TiWAlC (P-6m2), P-6m2 order with 0% unlike pairs / PET-MAD-S 1.6 (machine-learned potential) / bulk modulus B: 159 GPa
Pb₂ZrSnO₆ (P4mm) / DFT (LDA) / density: 8.710 g/cm³ / average nearest-neighbor distance ⟨d_NN⟩: 2.122 angstrom / a-axis lattice constant: 5.749 angstrom / c: 4.155 angstrom / shortest interatomic distance involving Pb: 2.559 angstrom
WCo₂Si (Fm-3m) / DFT-PBEsol / E_f: -0.1 eV per atom
ordered GaP₀.₅As₀.₅ (Cm) / DFT-PBE (remark: doubtful) / ε(0): 15
Pb4S2SeTe (R3m) / DFT-r2SCAN (remark: doubtful) / effective mass of electrons: 0.16 m0
ordered Ge₀.₅Si₂.₅N₄ (I-4), -1.5% uniaxial strain along [110] / DFT (LDA) / theoretical E_g (direct): 3.845 eV
InS (P6₃/mmc) / PBE+D3(BJ) (remark: without LO-TO splitting) / highest phonon wavenumber at q = 0 (without LO–TO splitting): 289 cm^-1; vs measured: InS (Pnnm): highest zone-centre phonon = 317.6 cm⁻¹ (single crystal, 300 K, Raman scattering)
Ba₂NiB₆O₁₂ (R-3) / PBE+U / magnetic moment: 0.1 Bohr magnetons per atom